Computed values

PBE0 predicts that bismuthinite (bismuth(III) sulfide) has a bulk modulus B of 24 GPa. Experiment gives Bi2S3 (Pnma) a bulk modulus of 36.6 GPa (pressure-volume equation of state).

G0W0 from r2SCAN, plus r2SCAN's shift by spin-orbit coupling gives CsSbSe₂ (P2₁/c, #14) (geometry from r2SCAN plus rVV10 nonlocal correlation) a calculated lowest direct bandgap of 2.58 eV.